First-principles data

BiMn2O5 [Pbam]; vdW-DF2, Reuss's bound, as under hydrostatic pressure; bulk modulus B_0: 120 GPa; vs measured: bulk modulus = 138 GPa (synchrotron powder XRD in diamond anvil cell)
CuMnO2 [C2/m]; LDA, Reuss's bound, as under hydrostatic pressure; bulk modulus B_0: 194 GPa; vs measured: bulk modulus = 116 GPa (monoclinic distorted delafossite, powder, synchrotron XRD in diamond anvil cell)
KAl3(SO4)2(OH)6 [R-3m], on the r2SCAN structure; AFQMC, under hydrostatic pressure (remark: in a supercell of 26 atoms, carried to the infinite crystal by the RPA); bulk modulus B_0: 61 GPa
CaWO4 [I41/a]; r2SCAN0; bulk modulus B_0: 87 GPa; vs measured: bulk modulus = 77.28 GPa (tetragonal, 295 K, Hill average of measured adiabatic single-crystal elastic constants)
GdVO4 [I41/amd]; r2SCAN0; bulk modulus B_0: 140 GPa; vs measured: bulk modulus = 114.6 GPa (powder, ultrasonic measurements)
cubic Cs2AgBiCl6; rev-vdW-DF2; bulk modulus B_0: 29 GPa
siderite (FeCO3) [R-3c]; optB88-vdW, under hydrostatic pressure; bulk modulus B_0: 112 GPa; vs measured: bulk modulus = 117 GPa (calcite structure, powder, 300 K, high-pressure XRD)
NbN [Fm-3m]; r2SCAN+D4; bulk modulus B_0: 330 GPa; vs measured: bulk modulus = 348 GPa